MgSc2TaS6 (space group Imma) by r2SCAN+rVV10 => volume 21.1 Å³/atom
MoNiIrSi₂ (molybdenum nickel iridium silicide) (space group P2₁/m, No. 11) by r²SCAN => volume 13.3 Å³/atom
Cu₃SiO₅ (space group I4̄2m, No. 121) by r²SCAN => volume 11.7 Å³/atom
intermetallic SrCr₃Ga₅ (space group P4/nmm, No. 129) by r²SCAN => volume 18.1 Å³/atom
CuMoO4-III (space group P-1) by r²SCAN => volume 11.1 Å³/atom [observed: volume 11.13 Å³/atom (diffraction)]
YInN₂ (yttrium indium nitride) (space group P3m1, No. 156) by r²SCAN => volume 15.1 Å³/atom
Na2TcPb (space group P-6m2) by r²SCAN => volume 25.1 Å³/atom
CuSb₃ (copper antimonide) (space group C2/m, No. 12), NM calculation by r2SCAN+rVV10 => volume 25.6 Å³/atom
K₅Sr₃Nb₄Mo₄O₂₄ (space group C2, No. 5) by PBEsol => volume 12.4 Å³/atom
Ge₃O₅ (space group P2₁/c, No. 14) by r²SCAN => volume 11.6 Å³/atom
Fr3NiFe2O6 (space group P-3) by r2SCAN+U => volume 19.2 Å³/atom
CuZr2MoN4 (space group P-6m2) by r²SCAN => volume 12.3 Å³/atom
CaFe₂ScN₃ (calcium iron scandium nitride) (space group P2₁/m, No. 11) by r²SCAN => volume 12.1 Å³/atom
intermetallic FeCo₂Pd₃ (space group P3̄m1, No. 164) by r²SCAN => volume 13.3 Å³/atom
ZrNbMoN₅ (zirconium niobium molybdenum nitride) (space group P2₁, No. 4) by r²SCAN => volume 13.3 Å³/atom
Cs₃SiH₃I₂ (space group P3m1, No. 156) by r²SCAN => volume 33.1 Å³/atom
In₂WO₅ (indium tungsten oxide) (space group P2₁/c, No. 14) by r²SCAN => volume 13.4 Å³/atom
CsInTe2 (space group C2/c) by r2SCAN+rVV10 => volume 42.9 Å³/atom [observed: volume 42.56 Å³/atom (293 K, diffraction)]
KP₃I₄ (space group P1̄, No. 2) by r2SCAN+rVV10 => volume 34.7 Å³/atom
FePdSnGeS₄ (space group P1̄, No. 2) by r2SCAN+rVV10 => volume 20.2 Å³/atom
CaIn3Ge4 (space group P2/c) by r²SCAN => volume 24.7 Å³/atom
Cs₃Sc₃Ti₂S₁₀ (cesium scandium titanium sulfide) (space group Cm, No. 8) by rev-vdW-DF2 => volume 26.3 Å³/atom
intermetallic NiPd₆Tl (space group P4/mmm, No. 123) by r²SCAN => volume 15.4 Å³/atom
PtHfTeSe₆ (space group P3m1, No. 156) by r2SCAN+rVV10 => volume 24.7 Å³/atom
SrHfPtAu2 (space group Pmma) by r²SCAN => volume 21.9 Å³/atom
ThSb (space group Pm-3m) by r²SCAN => volume 29.1 Å³/atom [observed: ThSb (Fm-3m): volume 31.52 Å³/atom (diffraction)]
intermetallic Mn₂CuIn (space group F4̄3m, No. 216) by r²SCAN => volume 15.5 Å³/atom
B₃O₃N (space group P6₃/mmc, No. 194) by r²SCAN => volume 9.6 Å³/atom
LaVF₇ (lanthanum vanadium fluoride) (space group Pmmn, No. 59) by r2SCAN+U+rVV10 => volume 11.7 Å³/atom
Ba₃Mg₂O₅ (barium magnesium oxide) (space group Cmc2₁, No. 36), NM calculation by r2SCAN+U => volume 17.9 Å³/atom
CuVF₃ (copper vanadium fluoride) (space group P3, No. 143) by r2SCAN+U => volume 12.3 Å³/atom
Tl3In2O5(OH)5 (space group Pnma) by r2SCAN+rVV10 => volume 11.1 Å³/atom